r2SCAN+U run on Fe3(SO4)4·2H2O (space group P21/c) finished: C44 = 40.8 GPa, C55 = 47.8 GPa, C66 = 36.6 GPa, C15 = 8.7 GPa, C25 = 6.2 GPa, C35 = 6.3 GPa
r2SCAN run on YScO₂ (space group No. 166) finished: imaginary part of the interband dielectric function at 0.5 eV = 27, imaginary part of the interband dielectric function at 0.75 eV = 15, imaginary part of the interband dielectric function at 1 eV = 12, imaginary part of the interband dielectric function at 1.25 eV = 11, imaginary part of the interband dielectric function at 1.5 eV = 13, imaginary part of the interband dielectric function at 2 eV = 6.0
r2SCAN run on K2W(O2)4 (space group R-3c) finished: E_hull = 280 meV per atom, cohesive energy of the solid = 4.18 eV per atom, density ρ = 3.95 g/cc, energy of formation including the spin-orbit interaction = -1.234 eV per atom
r2SCAN run on NdCo₂P₂ (space group No. 139) finished: main component Vzz of the EFG tensor at Co = -2.68 ×10²¹ V/m², EFG asymmetry (Co) = 0.00, absolute value of the nuclear quadrupole coupling constant of cobalt = 27.2 MHz, Co NQR frequency ν_NQR (highest line) = 5.83 MHz, main component Vzz of the EFG tensor at P = 5.69 ×10²¹ V/m², EFG asymmetry (P) = 0.00
r2SCAN run on Ta₅AlB₂ (space group No. 140) finished: Drude plasma frequency = 3.00 eV, r.m.s. Fermi speed = 3.56 ×10⁵ m/s, ρ·λ = 20.3 ×10⁻¹⁶ Ω m², lowest plasma frequency ωp = 2.74 eV, largest principal plasma frequency = 3.13 eV, resistivity scaling figure of merit ρλ for the best axis = 19.2 ×10⁻¹⁶ Ω m²
r2SCAN run on LaMoBO₆ (space group No. 14) finished: volume per atom = 12.9 Å³ per atom; vs experiment: volume = 12.84 Å³/atom (173 K, diffraction)
HSE06 run on Fe-1212 (Sr₂YCu₂FeO₇) (space group No. 46) finished: theoretical energy band gap = 2.81 eV
r2SCAN run on TiPdSn (space group No. 194) finished: Ti 3d orbital occupancy per atom = 2.9, occupied Ti 3d band center relative to the Fermi level = -1.76 eV, Pd 4d orbital occupancy per atom = 9.3, occupied Pd 4d band center relative to the Fermi level = -3.88 eV, Sn 5s orbital occupancy per atom = 1.4, occupied Sn 5s band center relative to the Fermi level = -8.40 eV